3R-CuRhO2 / r²SCAN / cell volume per atom 11.7 Å^3/atom [experiment: volume = 11.71 Å³/atom (diffraction)]
AsPS3 (space group #14) / HSE06+D3 / cell volume per atom 21.5 Å^3/atom
NaGdOs3Si3 (space group #129) / r²SCAN / compression modulus 97 GPa
NaOH·H2O (space group P21/c) / r²SCAN / formation enthalpy -1.27 eV/atom [experiment: NaOH(H2O) (Pbca): formation enthalpy = -732.7 kJ/mol (298 K)]
Cu2CdSiS4 (space group #31) / r2SCAN+rVV10 / compression modulus 84 GPa
LaBiO2Se (space group #123) / r²SCAN / calculated energy band gap 0.61 eV
ScMnSi (space group P-62m) / SCAN / formation enthalpy -0.65 eV/atom
Sc2HfTiOs4 (space group #139) / r²SCAN / crystal density 13.91 g cm⁻³ / cohesion energy 7.02 eV/atom / total DOS at the Fermi energy 0.59 per eV per atom
W3BC (space group #63) / r²SCAN / formation enthalpy -0.14 eV/atom
double perovskite La2MgZrO6 / r²SCAN / cell volume per atom 13.3 Å^3/atom
4Hc-TaSe2 (space group #186) / rev-vdW-DF2 / net spin moment 0.00 μB per atom
AgFe2F7 (space group P-1), (110) surface / r²SCAN / surface energy per unit area 0.45 J/m2
BaCuGe (space group C2/m) / r²SCAN / cell volume per atom 26.5 Å^3/atom
CuSc2SbTe2 (space group #10) / r2SCAN+rVV10 / net spin moment 0.00 μB per atom
Cs2Sc6Se9 (space group #162) / r²SCAN / surface energy γ of the lowest-energy face in its most stable termination 0.24 J/m2
LuY4Co4Al3 (space group #63), neutral vacancy on the Y sublattice (VY), Y-rich / r²SCAN / defect formation enthalpy ΔH_f 2.48 eV
orthorhombic SiS2 / HSE / calculated direct band gap 4.36 eV
Ca6Cu22Cd (space group Fm-3m) / r²SCAN / formation enthalpy -0.10 eV/atom
BeAl2SiAs4 (space group #82) / HSE / net spin moment 0.00 μB per atom
LaSb3S6 (space group P21/c) / HSEsol / calculated energy band gap 2.07 eV
Ba3Ni2Cr(P2O7)3 (space group #2) / r2SCAN+U / compression modulus 63 GPa
TlIn2F7 (space group Immm) / r2SCAN+rVV10 / net spin moment 0.00 μB per atom
cubic Na2WO4 / evGW0 from r2SCAN / smallest direct gap from eigenvalue self-consistent GW0 8.17 eV
Sc2GaTe(001) surface (space group #141) / r²SCAN / electron work function 3.81 eV